DFT results

compound	space group	system	method	remark	result	measured
tetragonal Cd2TeSe	P4mm, No. 99	-	PET-OMAD-S (machine-learned potential)	doubtful: it includes the strain energy of another functional's geometry	formation energy -0.32 eV/atom	-
trigonal Mg2GeO4 (magnesium orthogermanate)	P-3m1, No. 164	+0.5% biaxial strain in the (0001) plane	PBE	-	static dielectric constant 9.2	-
tetragonal BaSrTi2O6 (BST50)	P4/mmm, No. 123	-1.5% biaxial strain in the (001) plane	LDA	-	computed smallest direct gap 1.790 eV	BaSrTi2O6 (alloy, Pm-3m): smallest direct gap = 3.96 eV (film, optical transmittance)
Zn2SnGeO6	R3	-3% biaxial strain in the (10-10) plane	PBE	-	lattice constant c 13.33 Å; density 6.674 g/cm³; mean distance to the nearest neighbour 1.936 Å; shortest distance from O to its first shell of neighbours 1.870 Å; longest distance from O to its first shell of neighbours 2.357 Å; strain normal to the (10-10) plane 2.588 %	-
monoclinic TiTaMo4	P2/m, No. 10	+1.5% biaxial strain in the (001) plane	PET-OMAD-S (machine-learned potential)	-	energy relative to the unstrained cell 6.229 meV/atom; mean in-plane stress, positive in tension 4.303 GPa	-
trigonal Pb4C3Ge	P3m1, No. 156	-	r2SCAN+rVV10	-	density of states within about 0.2 eV of the Fermi level 0.279 states/eV per atom	-
tetragonal La2ScAlO6	P4/mmm, No. 123	-	HSE06	-	computed band gap 4.32 eV	-
Sn3N4	I-43d	-	SevenNet-l3i5 (machine-learned potential)	-	shear modulus (Hill average) 44.97 GPa; Young's modulus (Hill average) 116.0 GPa; energy relative to the Fd-3m structure 127.6 meV/atom; Poisson's ratio (Hill average) 0.290; Vickers hardness (empirical estimate) 6.791 GPa; longitudinal speed of sound in a polycrystal 4.936 km/s	Sn3N4 (γ, spinel, Fd-3m): shear modulus = 64 GPa (nanoindentation), Vickers hardness = 11 GPa
tetragonal YCo4Al8	I4/mmm, No. 139	-	PBEsol	-	formation energy -0.53 eV/atom	-
W2S3Se	Cm	at 1 GPa	PET-OMat-S+D3(BJ) (machine-learned potential)	-	volume 17.9 Å³/atom	-
monoclinic TaNbSb2O10	Pm, No. 6	+1.5% biaxial strain in the (100) plane	PBEsol	-	longest distance from O to its first shell of neighbours 2.242 Å; strain normal to the (100) plane -0.893 %	-
orthorhombic Ti3MoN2	Imm2, No. 44	+1.5% uniaxial strain along [010], other dimensions held	r2SCAN	-	mean distance to the nearest neighbour 2.023 Å; shortest distance from N to its first shell of neighbours 1.977 Å; longest distance from N to its first shell of neighbours 2.123 Å	-
FeCoCuPb	F-43m	-	PBEsol	-	net magnetic moment 1.01 μB/atom	-
rhombohedral Li2NbOsO6	R3, No. 146	-1.2% biaxial strain in the (0001) plane	LDA	-	volume 9.9 Å³/atom	-
orthorhombic EuPtGe2	Immm, No. 71	-	PBE+U	-	volume 21.2 Å³/atom	-
monoclinic InGaAlN3	Cm, No. 8	-1.5% biaxial strain in the (001) plane	PBE0@PBE	-	computed band gap 3.16 eV	-
PbCuO2	P4mm	-	LDA	-	elastic constant C13 33.14 GPa; elastic constant C33 36.32 GPa; elastic constant C44 16.25 GPa; Poisson's ratio (Hill average) 0.293	-
HgZnSe2	R3m	+2% biaxial strain in the (0001) plane	PET-OMat-S (machine-learned potential)	without LO-TO splitting	highest zone-center phonon frequency 193 cm-1	-
monoclinic Cd4SSe2Te	Pm, No. 6	+1.5% uniaxial strain along [010]	PBE	-	longest distance from Te to its first shell of neighbours 2.848 Å; mean transverse strain -0.519 %	-
tetragonal ScGaAlN3	I4mm, No. 107	-1% biaxial strain in the (001) plane	PBEsol	-	hole mass (harmonic mean over directions) 0.295 m_e; energy relative to the unstrained cell 2.391 meV/atom; mean in-plane stress, positive in tension -3.825 GPa	-
wurtzite LiF	P63mc	-2% biaxial strain in the (0001) plane	PBEsol	-	computed band gap 7.78 eV	unstrained LiF (Fm-3m): band gap = 14.2 eV (single crystal, direct)
Ba2FeNbO6	Pmm2	-	PBE	-	net magnetic moment 0.43 μB/atom	-
trigonal Zr2SeTe3	P3m1, No. 156	P3m1 order with 20% unlike pairs	PBE+D3(BJ)	-	density of states within about 0.4 eV of the Fermi level 0.459 states/eV per atom	-
orthorhombic Hf2ZrTiO8	C222, No. 21	-	PBE+SOC	-	computed band gap 2.95 eV	-